Grüneisen parameter at 300 K: theory against experiment

trigonal Te
- calculated, r2SCAN+rVV10, quasi-harmonic to first order, by r2SCAN with dispersion forces: 1.01
- calculated, r2SCAN+rVV10, quasi-harmonic to first order: 1.02
- calculated, r2SCAN+rVV10: 1.02
- experiment: 1.28 (thermodynamic)

Ga (Cmce)
- calculated, PBEsol: 1.654
- calculated, r2SCAN: 1.64
- calculated, PET-OMAD-S (machine-learned potential): 1.692
- experiment: 1.5 (orthorhombic, 293 K, approximate)
- experiment: 1.45 (orthorhombic, 293 K)
- experiment: 2

CaWO4 (I41/a)
- calculated, PET-OMAD-S (machine-learned potential): 1.02
- calculated, PBEsol, quasi-harmonic to first order: 1.25
- calculated, r2SCAN+U, quasi-harmonic to first order: 1.22
- calculated, r2SCAN: 1.129
- calculated, PBEsol: 1.061
- experiment: 1.177 (tetragonal, 293 K, Hill average of single-crystal elastic constants)
- experiment: 1.13 (tetragonal, 295 K, Hill average of single-crystal elastic constants)
- experiment: 1.248 (tetragonal, 293 K, Hill average of measured adiabatic single-crystal elastic constants)

hcp Y (P63/mmc)
- calculated, PBEsol: 0.666
- calculated, PET-OMAD-S (machine-learned potential): 0.551
- experiment: 1 (295 K, from tabulated expansion)
- experiment: 0.89